DFT results

## NaMgPd<sub>3</sub>Hg<sub>4</sub> (P6/mmm, no. 191)
DFT-r2SCAN results
net magnetic moment: 0.00 μB/atom

## Bi<sub>2</sub>O<sub>2</sub>ICl (Pmma, no. 51)
DFT-HSE06 results
calculated band gap: 2.76 eV
lab value: Bi2O2ICl (alloy, P4/nmm): band gap 1.86 eV (optical absorption edge)

## Ni<sub>3</sub>O<sub>4</sub> (Cmmm, no. 65)
r2SCAN+U results
density: 5.75 g/cm³

## AlRhO<sub>3</sub> (P6<sub>3</sub>/mmc, no. 194), temperature: 300
DFT-HSE06 results
lattice thermal conductivity along c at 300 K by the Boltzmann equation in HSE06: 39.19 W/(m K)

## Bi12SiO20 (I23), (301) surface
DFT-r2SCAN results
surface energy: 0.58 J/m2

## GeSi<sub>7</sub>O<sub>16</sub> (P3<sub>1</sub>21, no. 152)
DFT-HSE06 results
calculated band gap with spin-orbit coupling: 7.24 eV
density: 2.76 g/cm³
energy above competing phases: 15 meV/atom

## NbN (R-3m)
DFT-PBEsol results
net magnetic moment: 0.00 μB/atom

## Sr<sub>10</sub>O(AsO<sub>4</sub>)<sub>6</sub> (P-6, no. 174)
DFT-HSE06 results
calculated least direct gap: 3.48 eV

## Cs5SnBi2P (P21/c)
DFT-HSE06 results
calculated band gap: 0.67 eV

## hexagonal tungsten monocarbide (P-6m2, no. 187)
DFT-r2SCAN results
bulk modulus: 404 GPa
lab value: bulk modulus 384 GPa (WC type)

## (110) manganese(II) tantalate surface (P4<sub>2</sub>/mnm, no. 136)
r2SCAN+U results
ionization energy: 6.52 eV

## PtB (P63/mmc)
DFT-r2SCAN results
bulk modulus: 275 GPa

## GaSn2Ge2 (I-4), wavelength: 633, thickness: 10
r2SCAN+rVV10 results
yellowness b*: -5
chroma C*: 6
share of sunlight that a flat surface absorbs: 56 %
transmittance of daylight through a film 10 nm thick: 45 %
width of the hyperbolic range of photon energy: 0.00 eV
contrast of the reflectance between polarisations at 633 nm: 1 points

## CdSb<sub>2</sub>Br<sub>2</sub> (R-3m, no. 166)
r2SCAN+D4 results
density: 5.21 g/cm³
energy above competing phases: 37 meV/atom

## rutile hafnium dioxide
PBE0 results
electronic permittivity: 4.07
lowest optical vibration at Γ: 100 cm⁻¹
highest vibration at Γ, with the longitudinal shift: 805 cm⁻¹
lab value: HfO2 (phase not stated): electronic permittivity 4 (from refractive index squared)

## CaMgZn<sub>2</sub>O<sub>4</sub> (Cmmm, no. 65)
DFT-r2SCAN results
volume: 10.5 Å³/atom